DFT results

Formula; Symmetry; Case; Method; Remark; Result; experiment
cubic spinel cadmium indium oxide; -; +0.5% axial strain in the [001] direction; PET-OMat-S (machine-learned potential); without LO-TO splitting; highest phonon wavenumber at q = 0 (without LO–TO splitting) 562 cm^-1; -
HfMoSi₂C₄; No. 156; under biaxial strain of -2% in the (0001) plane; HSE03; -; mean atomic volume 11.9 Å3/atom; -
AgAuSn₈; No. 21; -; DFT-PBEsol; -; softest optical mode frequency at q = 0 (negative if unstable) 24.75 cm^-1; -
V₃Mo; No. 123; -; DFT-PBEsol; -; B_0 218 GPa; -
Mn₃Fe₂NiAl₆; No. 65; -; MACE-MPA-0 (machine-learned potential); -; "polycrystalline shear wave velocity 3.668 km s⁻¹; θ_D^el 523.1 K"; -
Mg₂BiAsP₂; No. 1; -; PET-OMat-S (machine-learned potential); -; heat of formation -0.24 eV atom⁻¹; -
1T-PdSe2; P-3m1; -; PET-OMat-S (machine-learned potential); -; mean atomic volume 20.7 Å3/atom; PdSe2 (Pbca): volume 21.20 Å³/atom (diffraction)
Au₂CuSi; No. 123; -; DFT-PBEsol; -; B_0 150 GPa; -
magnesium aluminium oxide spinel; -; under biaxial strain of -3% in the (110) plane; DSH; -; theoretical E_g 9.24 eV; -
SrBaNBr; No. 166; -; PET-MAD-S 1.6+D3(BJ) (machine-learned potential); -; softest optical mode frequency at q = 0 (negative if unstable) 39.95 cm^-1; -
rhombohedral barium metatitanate; -; -; DFT-PBEsol; -; "mean high-frequency relative permittivity 6.008; direction-averaged n(0) 2.451; signed birefringence (n_ε − n_ω) -0.091"; "BaTiO3 (P4mm): electronic permittivity 5.8 (square of refractive index); BaTiO3 (perovskite, P4mm): refractive index 2.4; BaTiO3 (tetragonal, P4mm): size of the birefringence 0.055 (single crystal, at 589 nm, 298 K)"
NbGaN₂; No. 156; -; DFT-r2SCAN; -; mean atomic volume 12.5 Å3/atom; -
BaSrAuO2I; C2/m; -; MACE-MPA-0 (machine-learned potential); -; "isotropic shear modulus μ (Hill approximation) 12.03 GPa; Young's modulus (Voigt–Reuss–Hill average) 32.88 GPa; largest normal-mode wavenumber at the simulation cell's Brillouin-zone center 520.4 cm^-1; mixing energy relative to Ba₂AuO₂I and Sr₂AuO₂I in the R3̄m structure 6.207 meV per atom; Hill-averaged Poisson ratio 0.366; longitudinal sound speed in the polycrystalline material 3.136 km s⁻¹"; -
YHf₂TaO₈; No. 119; -; MACE-MPA-0 (machine-learned potential); without LO-TO splitting; highest phonon wavenumber at q = 0 (without LO–TO splitting) 878 cm^-1; -
BaAl₂Si₂; No. 164; -; DFT-PBEsol; -; heat of formation -0.29 eV atom⁻¹; -
ZrTa₅C₆; No. 164; -; DFT-PBEsol; -; B_0 325 GPa; -
GaBP₂; No. 160; under biaxial strain of +3% in the (0001) plane; GW (G₀W₀@r²SCAN); -; theoretical direct gap E_g,dir 1.827 eV; -
Nb₂Fe₃Co; No. 166; -; DFT-HSE06; -; theoretical E_g 0.00 eV; -
Cu₃Ni₃Sn₂; No. 69; biaxially strained by +3% in the (100) plane, cell otherwise fixed; HISS+SOC; doubtful: it relaxed to a cell whose proportions differ from the given one's by over 8%; "average DOS within approximately ±0.2 eV of the Fermi level 0.352 states/eV per atom; strain energy 21.02 meV per atom; average in-plane normal stress (+ tensile, − compressive) 7.732 GPa"; -
KRb2CuO2; I4/mmm; -; SevenNet-l3i5 (machine-learned potential); -; heat of formation -0.99 eV atom⁻¹; -
BaSr₂CaTe₄; No. 10; under biaxial strain of +0.5% in the (100) plane; HISS; -; theoretical direct gap E_g,dir 2.647 eV; -
CaMg₂Se₂S; No. 44; -; DFT-r2SCAN; -; "D_calc 3.589 g/cm3; mean distance to the closest neighbouring atom 2.681 Å; lattice parameter a 3.890 Å; cell parameter along the b axis 5.647 Å; lattice parameter c 11.74 Å; avg. distance from S to its 6 NNs 2.740 Å"; -
SrCu; No. 166; -; vdW-DF3-opt2; -; "average DOS within approximately ±0.2 eV of the Fermi level 0.557 states/eV per atom; average Fermi velocity 4.686 10⁵ m/s"; -
Zn₂Si; No. 225; biaxially strained by +2% in the (001) plane, cell otherwise fixed; DFT-HSE06; -; softest optical mode frequency at q = 0 (negative if unstable) 125.7 cm^-1; -
MgNbRh₂; No. 123; -; PET-OMat-S (machine-learned potential); -; "isotropic shear modulus μ (Hill approximation) 53.72 GPa; Young's modulus (Voigt–Reuss–Hill average) 141.7 GPa; C11 188.3 GPa; C12 106.4 GPa; C13 105.0 GPa; C33 167.1 GPa"; -
Rb₃GaP₂O₈; No. 12; -; DFT-PBEsol; -; "isotropic shear modulus μ (Hill approximation) 34.44 GPa; Young's modulus (Voigt–Reuss–Hill average) 89.02 GPa; Hill-averaged Poisson ratio 0.292; longitudinal sound speed in the polycrystalline material 5.199 km s⁻¹; polycrystalline shear wave velocity 2.816 km s⁻¹"; -
Sc6Al2CO; Fm-3m; -; WC; -; heat of formation -1.13 eV atom⁻¹; -
Na₃Tl₂Br₅; No. 12; -; HSEsol; -; orientationally averaged effective hole mass (harmonic average) 0.889 m_e; -
Pb4SSeTe2; Pmm2; -; vdW-DF-C09; -; heat of formation -0.52 eV atom⁻¹; -
Fr₂NbSeBr₅; No. 107; -; DFT-r2SCAN; doubtful; orientationally averaged effective hole mass (harmonic average) 1.822 m_e; -
In2AlP2As; P3m1; +1% biaxial strain in the (0001) plane, other dimensions held; DFT-HSE06; -; theoretical direct gap E_g,dir 1.703 eV; -
Sn₂Nb₂O₇; No. 12; -; DFT-r2SCAN; -; mean atomic volume 14.3 Å3/atom; -